Calculations on the (110) tetragonal InZnAgTi surface (P4mm) (6.3 Å slab) with r²SCAN+SOC (remark: doubtful: it includes the strain energy of another functional's geometry) yield a surface energy of 1.24 J/m².
Calculations on a (001)-oriented slab of AlCu<sub>2</sub> (thickness of about 11 Å, with substitution of the outermost Al by In) with HISS yield a work function of 4.27 eV.
With LDA, we obtain for orthorhombic TaScN<sub>2</sub>O (Ima2) (remark: doubtful: it includes the strain energy of another functional's geometry) an energy of formation of -2.41 eV per atom.
With LAK, we obtain for a neutral In vacancy (V<sub>In</sub>) (site 2 of 5) in monoclinic In<sub>5</sub>NP<sub>4</sub> (Cm) (30-atom cell, chemical potentials of the pure elements) (remark: doubtful: it includes the strain energy of another functional's geometry) a defect formation energy of 4.67 eV.
With HSE, we obtain for Pb substituting for Zn (site 1 of 2) in 4H-ZnS (P63mc) (1 in 16) a calculated widest gap near the Fermi level of 2.044 eV and a calculated gap between filled and empty levels of 2.044 eV. In the lab, undoped ZnS (4H, P63mc) shows a band gap of 3.85 eV.
Calculations on the (11-20) surface of Y3C2 (P-3m1) (7.2 Å film) with SG4 yield an ionization potential of 2.28 eV.
With HSE, we obtain for tetragonal Zn<sub>3</sub>Ni<sub>2</sub>Rh (P4/mmm) a density of states within about 0.2 eV of the Fermi level of 0.246 states/eV per atom.
Calculations on an Au atom occupying a Cd lattice site (Au<sub>Cd</sub>) in chalcopyrite CdSiP<sub>2</sub> (site fraction 1/10) with HSE yield a calculated widest gap near the Fermi level of 1.344 eV and a calculated gap between filled and empty levels of 0.000 eV. In experiments on undoped CdSiP2 (chalcopyrite, I-42d), the band gap is 2.34 eV (single crystal, 300 K, optical absorption edge).
Calculations on the (001) orthorhombic Al<sub>2</sub>Pd<sub>8</sub>Hf surface (Immm) (12.2 Å slab) with r²SCAN yield a density of states within about 0.2 eV of the Fermi level of 0.303 states/eV per atom.
Calculations on Y4Ir2Pd (C2/m) with PET-OMat-S (machine-learned potential) yield a volume of 23.1 Å³ per atom.
Calculations on the (11-20) rhombohedral InNi<sub>2</sub>La surface (R-3m) (6.6 Å slab) with GGA-PBEsol yield a density of states within about 0.2 eV of the Fermi level of 0.710 states/eV per atom.
With DD-RSH-CAM, we obtain for SrN6 (Fddd) a calculated widest gap near the Fermi level of 6.871 eV and a calculated gap between filled and empty levels of 6.871 eV.
Calculations on a Nb atom occupying a Ta lattice site (Nb<sub>Ta</sub>) in orthorhombic Ir<sub>2</sub>Ta (Pnma) (site fraction 1/8) with r²SCAN yield a lattice constant a of 5.558 Å, a lattice constant b of 3.947 Å, a lattice constant c of 8.363 Å, a mean distance from the doped site to its 12 nearest neighbours of 2.805 Å and a change in volume per atom of 0.013 %.
With LDA, we obtain for FeRh2Pt (I-4m2) (remark: doubtful: it includes the strain energy of another functional's geometry) an energy of formation of -0.02 eV per atom.
With LDA, we obtain for monoclinic Sc<sub>2</sub>YCaSe<sub>4</sub> (P2/m) a density of states within about 0.4 eV of the Fermi level of 0.522 states/eV per atom.
Calculations on trigonal RaAs<sub>2</sub>O<sub>6</sub> (P-31m) with PET-MAD-S 1.6 (machine-learned potential) yield an elastic constant C44 of 46.29 GPa, a Poisson's ratio (Hill average) of 0.280, a longitudinal speed of sound in a polycrystal of 5.370 km/s, a transverse speed of sound in a polycrystal of 2.966 km/s and an elastic Debye temperature of 408.2 K.